{"compound": "orthorhombic ordered CdS0.75Se0.25", "space_group": "#31", "method": "r2SCAN0", "calculated energy band gap [eV]": 2.93}
{"compound": "Ag2GeTe3", "space_group": "Cmc21", "method": "HSE06", "calculated energy band gap [eV]": 0.74, "experimental value": "Ag2GeTe3 (phase not stated): band gap = 0.25 eV (existence of the compound disputed)"}
{"compound": "monoclinic Cl6 In1 Sb1", "space_group": "#12", "method": "r²SCAN", "calculated energy band gap [eV]": 1.80}
{"compound": "orthorhombic Ca1 Cu3 O4", "space_group": "#65", "system": "-1% uniaxial strain along [010]", "method": "r²SCAN", "calculated energy band gap [eV]": 0.41}
{"compound": "tetragonal Mn1 Ni4 Pt3", "space_group": "#123", "system": "+1% biaxial strain in the (001) plane, other dimensions held", "method": "HSE06", "remark": "not the ground state", "calculated energy band gap [eV]": 0.00}
{"compound": "orthorhombic Al1 Co3 Ti2", "space_group": "#65", "method": "SOGGA", "calculated energy band gap [eV]": 0.00}
{"compound": "Ag2IrCl6", "space_group": "R-3", "method": "r2SCAN+D3(BJ)", "calculated energy band gap [eV]": 0.00}
{"compound": "orthorhombic C4H6I2N2Zn", "space_group": "#63", "method": "HSE06+D3(BJ)", "calculated energy band gap [eV]": 5.07}
{"compound": "tetragonal Br5 Cl1 Rb2 Zr1", "space_group": "#107", "method": "DD-RSH-CAM", "calculated energy band gap [eV]": 5.49}
{"compound": "LiTaO3", "space_group": "Pnma", "system": "at 3 GPa", "method": "SG4", "calculated energy band gap [eV]": 2.74, "experimental value": "LiTaO3 (R3c) at ambient pressure: band gap = 4.8 eV (powder, UV-vis diffuse reflectance)"}
{"compound": "MgPd2Ag", "space_group": "Fm-3m", "method": "MS1", "calculated energy band gap [eV]": 0.00}
{"compound": "Fe2Ni3Ge", "space_group": "P-3m1", "system": "at 4.5 GPa", "method": "TM", "calculated energy band gap [eV]": 0.00}
{"compound": "4Hc-TaSe2", "system": "+1% biaxial strain in the (0001) plane, other dimensions held", "method": "r2SCAN+D3(BJ)", "calculated energy band gap [eV]": 0.00, "experimental value": "unstrained TaSe2 (P63/mmc): band gap = 0 eV (a metal, no gap)"}
{"compound": "monoclinic Br2 Cs2 F4 Hf1", "space_group": "#12", "method": "HSE06", "calculated energy band gap [eV]": 5.98}
{"compound": "tetragonal Ge1 Se2", "space_group": "#122", "system": "+1.6% biaxial strain in the (001) plane", "method": "GW (G0W0 from HSE06)", "calculated energy band gap [eV]": 3.35, "experimental value": "unstrained Ge1 Se2 (amorphous): optical gap = 2.18 eV (298 K, Tauc gap)"}
{"compound": "Mn2Pd4InSn", "space_group": "R-3m", "system": "no spin", "method": "PBEsol", "calculated energy band gap [eV]": 0.00}
{"compound": "triclinic C4H20B4Cl2N2O6", "space_group": "#2", "system": "+1.6% uniaxial strain along [010]", "method": "HSE06+D3", "calculated energy band gap [eV]": 5.40}
{"compound": "tetragonal Pd2 Ti1", "space_group": "#139", "system": "at 10 GPa", "method": "OFR2", "calculated energy band gap [eV]": 0.00}
{"compound": "orthorhombic In2 O3", "space_group": "#36", "system": "+3% biaxial strain in the (001) plane, other dimensions held", "method": "TASK", "calculated energy band gap [eV]": 2.44, "experimental value": "unstrained In2 O3 (Ia-3): band gap = 2.7 eV (300 K, indirect)"}
{"compound": "trigonal As1 In6 P4 Sb1", "space_group": "#156", "system": "-3% biaxial strain in the (0001) plane, other dimensions held", "method": "PBEsol", "calculated energy band gap [eV]": 0.00}
{"compound": "monoclinic ordered Al0.25Ga0.75SI", "space_group": "#8", "method": "EV93", "calculated energy band gap [eV]": 1.61}
{"compound": "trigonal ordered GaP0.5As0.375Sb0.125", "space_group": "#156", "system": "+1% uniaxial strain along [11-20]", "method": "PBEsol", "calculated energy band gap [eV]": 0.00}
{"compound": "Cu2STe", "space_group": "R3m", "system": "at 1.5 GPa", "method": "r²SCAN", "calculated energy band gap [eV]": 0.00}
{"compound": "monoclinic As3 Bi1 Se6", "space_group": "#11", "system": "-1.5% biaxial strain in the (001) plane", "method": "evGW0@r2SCAN", "calculated energy band gap [eV]": 1.00}